Calculated properties

According to GGA-PBEsol, an In atom occupying a Ge lattice site (site 2 of 2) in ordered Sn$_{0.5}$Ge$_{0.25}$Si$_{0.25}$ (space group P3m1, #156) (1 in 8) has a substitution energy of 0.4 eV.

At the rigid-ion Morse (force field) level, MgGeO3 (space group C2/m) shows a bulk modulus B$_0$ of 124 GPa. Measurements on MgGeO3 (R-3) find a bulk modulus of 180 GPa (single crystal, high-pressure single-crystal X-ray diffraction).

According to r²SCAN, Ti$_2$CN(001) surface (space group Pmmn, #59) (6.0 Å film) has a mean density of states in a window of roughly ±0.2 eV centred on E$_F$ of 0.589 states/eV per atom.

According to PBE+D3(BJ), ordered In$_{0.8}$Al$_{0.2}$N(110) surface (space group C2/m, #12) (6.1 Å film) (remark: doubtful: it includes the strain energy of another functional's geometry) has a surface energy σ of 2.1 J/m².